DFT results

1. Ba₂LaTaO₆ (space group Pmm2): HSE06 calculated minimum direct energy gap 4.767 eV
2. CdZnCl2Br2 (space group Cm): r2SCAN+D3(BJ) calculated minimum direct energy gap 3.977 eV
3. lead(II) titanate (PbTiO₃) (space group Amm2): B3LYP calculated minimum direct energy gap 3.931 eV
4. CdZnTe₂ (space group R3m), +1% isotropic strain within the (0001) plane: GLLB-SC calculated minimum direct energy gap 1.193 eV
5. In3GaN4 (space group P3m1), +0.8% uniaxial strain along [0001]: HSE06 calculated minimum direct energy gap 0.801 eV
6. SnGeSiN₄ (space group Pm), -3.6% biaxial strain parallel to (100), zero out-of-plane strain: PBEsol calculated minimum direct energy gap 1.849 eV
7. Mg₂SnSe₃ (space group Immm): PBEsol calculated minimum direct energy gap 0.936 eV
8. HgIn₂Te₄ (space group I4̄): r2SCAN calculated minimum direct energy gap 1.037 eV; vs measured: band gap = 0.86 eV
9. Ta₃NbN₄O₄ (space group Cm): rSCAN calculated minimum direct energy gap 2.556 eV
10. Ga₂TeS (space group P6̄m2), +0.75% isotropic strain within the (0001) plane: HSE06 calculated minimum direct energy gap 0.669 eV
11. SnSiO₄ (space group R3̄m): PBE calculated minimum direct energy gap 1.652 eV
12. CdCl2, sheet, -0.8% biaxial strain in its plane: PBEsol calculated minimum direct energy gap 3.989 eV
13. Zr₃Si₃N₈ (space group R3): PBE+rVV10L calculated minimum direct energy gap 2.473 eV
14. Ga₃AlN₄ (space group Pm), uniaxial [010] strain of +2.4%: GW (G₀W₀@PBE) calculated minimum direct energy gap 3.543 eV; vs measured: Ga3AlN4 (alloy, P63mc): band gap = 3.95 eV (film, 106 nm, 300 K, spectroscopic ellipsometry)
15. HgMgS2 (space group P63mc): r2SCAN+D3(BJ) calculated minimum direct energy gap 1.238 eV
16. Sc2InN3 (space group P-3m1), +3% biaxial strain in the (0001) plane: HSEsol calculated minimum direct energy gap 3.436 eV
17. Ti₂Si₃C₅ (space group P3m1), uniaxial [0001] strain of +0.5%: HSE06 calculated minimum direct energy gap 2.067 eV
18. WMo₂S₆ (space group P3m1), uniaxial [112̄0] strain of -2%: PBE0@PBE calculated minimum direct energy gap 2.930 eV
19. Pb2ZrTiO6 (space group R3m), +1% biaxial strain in the (0001) plane: HSE03 calculated minimum direct energy gap 3.998 eV
20. matlockite PbFCl, -3% biaxial strain parallel to (100), zero out-of-plane strain: HSE06@PBE calculated minimum direct energy gap 4.543 eV; vs measured: unstrained PbFCl (P4/nmm): optical gap = 4.59 eV (single crystal, transmission edge)
21. h-boron nitride (space group P6₃/mmc), +3% isotropic strain within the (0001) plane: r2SCAN+rVV10 calculated minimum direct energy gap 3.898 eV; vs measured: BN (hexagonal (layered), P63/mmc): smallest direct gap = 6.42 eV (film, 300 K, photocurrent excitation spectroscopy)
22. HfGeSi₂O₈ (space group Imm2), -2% isotropic strain within the (001) plane: HSE06@PBE calculated minimum direct energy gap 4.693 eV
23. FeSi-type ruthenium monosilicide: HSE06 calculated minimum direct energy gap 0.856 eV; vs measured: band gap = 0.26 eV (electrical transport)
24. GeSi₂N₄ (space group R3m), uniaxial [11̄00] strain of +2.4%, laterally clamped: GFN1-xTB (tight binding) calculated minimum direct energy gap 2.558 eV
25. BaAl₂TiO₆ (space group P4/mmm), at the lattice parameters of BaAl₂HfO₆: PBEsol calculated minimum direct energy gap 0.901 eV
26. Y₂AlBN₄ (space group Cm): PBE calculated minimum direct energy gap 2.204 eV
27. hafnium titanate (HfTiO₄) (space group P4̄m2): HSEsol calculated minimum direct energy gap 3.878 eV
28. InGaAl₂Sb₄ (space group Cm): HSE06@PBE calculated minimum direct energy gap 0.948 eV
29. GeC (space group R-3m): PBE0@PBE calculated minimum direct energy gap 3.071 eV
30. stishovite (SiO2) (space group P42/mnm), +2.25% shear strain between [001] and [110]: HSE06@PBE calculated minimum direct energy gap 7.726 eV; vs measured: unstrained SiO2 (P42/mnm): optical gap = 8.75 eV (single crystal, 290 K, optical absorption threshold)
31. MoTe2, sheet, -0.8% uniaxial strain in its plane, at right angles to a shortest lattice vector: HSE06@PBE calculated minimum direct energy gap 1.781 eV
32. Ba2ZrTiO6 (space group Fm-3m), at 5 GPa: SCAN calculated minimum direct energy gap 2.829 eV